DFT results

At the r2SCAN with independent particles and HSE06's gap, at 589 nm level, ordered Mg<sub>0.5</sub>Cd<sub>0.5</sub>SiP<sub>2</sub> in Pc, monoclinic (gap: HSE06, wavelength: 589, thickness: 500) shows a refractive index at 589 nm, if that lies below the direct gap of 3.17 and a birefringence at 589 nm, if that lies below the direct gap of 0.048.
According to HSE06 hybrid DFT, EuCl<sub>3</sub> in P6<sub>3</sub>/m, hexagonal has a calculated band gap of 1.42 eV.
According to r2SCAN+U, ZnFe<sub>4</sub>F<sub>14</sub> in C2, monoclinic has a volume of 14.5 Å³ per atom.
At the HSE06 hybrid DFT level, Si<sub>2</sub>BrF<sub>7</sub> in Cm, monoclinic shows a calculated least direct gap of 6.73 eV.
At the r2SCAN+U level, Ba<sub>2</sub>FeO<sub>3</sub> in P2<sub>1</sub>/c, monoclinic shows a volume of 19.4 Å³ per atom.
At the HSE06 hybrid DFT level, CsIBr in I4/mmm, tetragonal shows a calculated least direct gap of 2.83 eV.
According to r2SCAN meta-GGA, Ti2Ge3O10 in Cm has an energy above competing phases of 26 meV/atom.
According to r2SCAN meta-GGA, K<sub>3</sub>BP<sub>2</sub> in P4<sub>2</sub>/mnm, tetragonal has a volume of 31.6 Å³ per atom. As measured, K3BP2 (C2/c) has a volume of 29.20 Å³/atom (diffraction).